{"compound": "layered perovskite Sr2Nb2O7", "space_group": "Cmc2_1", "lab value": "band gap 3.9 eV (layered perovskite)", "method": "HSEsol", "calculated band gap [eV]": 4.14}
{"compound": "Ba1 In2 La2 Se7", "space_group": "Pbam", "method": "PBE0", "calculated band gap [eV]": 2.25}
{"compound": "Cs1 O12 Se2 Ta3", "space_group": "P-3m1", "method": "HSE06+D3", "calculated band gap [eV]": 4.25}
{"compound": "Cs1 Er1 Se3 Zn1", "space_group": "Cmcm", "lab value": "optical gap 2.56 eV (for the face normal to the 10.9 Å axis, at an unstated temperature, by optical absorption, on a single crystal)", "method": "r2SCANh", "remark": "4f levels left out", "calculated band gap [eV]": 3.22}
{"compound": "gray As", "lab value": "As (grey amorphous): band gap 1.2 eV (300 K)", "method": "PBE0", "remark": "it relaxed far from the starting structure", "calculated band gap [eV]": 2.26}
{"compound": "In2 Na2 S6 Si1", "space_group": "Cc", "system": "using the r²SCAN-relaxed structure", "lab value": "band gap 3.27 eV (monoclinic)", "method": "HSE06 with spin-orbit coupling", "calculated band gap [eV]": 3.46}
{"compound": "galena (PbS)", "space_group": "Fm-3m", "lab value": "band gap 0.4 eV (galena)", "method": "r2SCAN0", "calculated band gap [eV]": 1.55}
{"compound": "rutile OsO2", "method": "HSE06", "calculated band gap [eV]": 0.47}
{"compound": "perovskite HoCoO3", "system": "at the r2SCAN+U geometry", "method": "r2SCAN0", "remark": "4f levels left out", "calculated band gap [eV]": 4.52}
{"compound": "Na1 O4 V2", "space_group": "C2/c", "method": "vdW-DF2", "calculated band gap [eV]": 0.00}
{"compound": "alpha-Zn3P2", "space_group": "P4_2/nmc", "lab value": "band gap 1.5 eV", "method": "HSE06+D3", "calculated band gap [eV]": 1.18}
{"compound": "Na2 O12 Se4 Zn3", "space_group": "C2/c", "system": "using the r²SCAN-relaxed structure", "method": "CAM-B3LYP", "calculated band gap [eV]": 8.27}